DFT (PBEsol) gives YAl2 (space group Fd-3m) (-1% biaxial strain in the (001) plane) a density of electronic states g(E) within roughly 0.2 eV on either side of the Fermi level of 0.598 states/eV per atom.

PET-OMat-S (machine-learned potential) predicts that rhombohedral ScBi₂FeO₆ (space group R3, rhombohedral) (+1% equibiaxial strain in (0001)) has a total energy per atom referenced to zero strain of 2.322 meV atom⁻¹ and a direction-averaged in-plane stress σip (positive for tension) of 2.682 GPa.

DFT (PBEsol) gives cubic Tl (space group Fm3̄m, cubic) (remark: doubtful) a ΔE vs. HCP of 19.21 meV atom⁻¹.

HSE06@PBE predicts that W4Se3Te5 (space group P3m1) has a theoretical Eg (direct) of 1.442 eV.

DFT (r2SCAN) predicts that monoclinic Au₃CuSn₄ (space group P2/m, monoclinic) (-2.4% equibiaxial strain in (010)) (remark: doubtful) has a total energy per atom referenced to zero strain of 10.34 meV atom⁻¹.

SevenNet-l3i5 (machine-learned potential) predicts that monoclinic CuCdZn₄O₆ (space group Cm, monoclinic) has a lowest q = 0 optical phonon frequency ν_opt (minus sign if imaginary) of 55.87 cm^-1.

DFT (r2SCAN) predicts that TaCuAl (space group Amm2) (at 6 GPa) has a volume of 13.9 A^3/atom.

PET-OMat-S+D3(BJ) (machine-learned potential) gives thortveitite-type Sc₂Si₂O₇ (remark: without LO-TO splitting) a highest Γ-point phonon frequency of 1139 cm^-1.

optB88-vdW gives trigonal TaSn₂S₅Se (space group P3m1, trigonal) a density of electronic states g(E) within roughly 0.2 eV on either side of the Fermi level of 0.259 states/eV per atom.

DFT (PBEsol) predicts that a 2D slab of VSnSe₄ (uniaxial strain εxx = +2%, x ∥ shortest lattice vector) has a lattice constant a of 3.533 Å, a cell length b of 6.554 Å, a mean nearest-neighbour (NN) spacing of 2.526 Å, a vertical height h between the lowest and highest atoms of 3.100 Å, a shortest Se nearest-neighbour distance of 2.468 Å and a maximum first-shell bond length around selenium of 2.715 Å.

DFT (PBE) predicts that V9Fe3Ga4 (space group Pm) has a magnetic moment of 0.00 μ_B/atom.

DFT (PBEsol) predicts that cubic Mo (space group Im3̄m, cubic) has a lattice constant a of 3.132 Å, a ρ of 10.38 g/cc, a mean nearest-neighbour (NN) spacing of 2.712 Å and a minimum pair distance r_min around Mo sites of 2.712 Å. Experimentally, it has a = 3.15 Å and a density of 10.2 g/cm³ (cubic).

DFT (PBE) gives trigonal Au₄V₂O₇ (space group P3̄m1, trigonal) a volume of 14.4 A^3/atom.

DFT (PBEsol) gives tetragonal Pb₂ZrTiO₆ (space group P4mm, tetragonal) a hole effective mass (harmonic mean over directions) of 0.512 mₑ.

r2SCAN+SOC predicts that Ta2Mo2SeTe7 (space group Pm) has a density of electronic states g(E) within roughly 0.4 eV on either side of the Fermi level of 0.418 states/eV per atom.

MACE-MPA-0 (machine-learned potential) gives monoclinic CoPd₂Mn (space group Cm, monoclinic) a volume of 14.3 A^3/atom.

SevenNet-0 (machine-learned potential) gives α-PbF2 (space group Pnma) (-1% biaxial strain in the (010) plane) a volume of 16.6 A^3/atom. Experimentally, unstrained PbF2 (Pnma) has a volume of 15.91 Å³/atom (diffraction).

DFT (PBE) predicts that LuTiSO6 (space group P312) has a lattice constant a of 4.949 Å, a cell length c of 4.685 Å, a ρ of 5.863 g/cc and a mean nearest-neighbour (NN) spacing of 1.849 Å.

optB86b-vdW predicts that tetragonal TaVC₂ (space group P4/mmm, tetragonal) has a bulk modulus of 317 GPa.

DFT (PBEsol) predicts that CdSnP2 (space group R3m) (-2.4% uniaxial strain along [1-100]) has an average lateral strain of 0.900 %.

DFT (r2SCAN) gives tetragonal Ti₄NbN₅ (space group I4/m, tetragonal) (+1.5% equibiaxial strain in (001)) a volume of 10.0 A^3/atom.

DFT (r2SCAN) predicts that cubic Au (space group Fm3̄m, cubic) has a bulk modulus of 155 GPa. Experiment gives Au (Fm-3m) a bulk modulus of 173.2 GPa (fcc, 293 K).

PBE+D3(BJ) gives rhombohedral In₂S₃ (space group R3̄m, rhombohedral) (remark: without LO-TO splitting) a highest Γ-point phonon frequency of 288 cm^-1. In experiments on In2S3 (tetragonal defect spinel, I41/amd), the highest zone-centre phonon is 367 cm⁻¹ (Raman scattering).

PET-OMAD-S (machine-learned potential) predicts that rhombohedral MgScGaO₄ (space group R3m, rhombohedral) (-1.6% equibiaxial strain in (0001)) has a total energy per atom referenced to zero strain of 5.353 meV atom⁻¹ and a direction-averaged in-plane stress σip (positive for tension) of -4.900 GPa.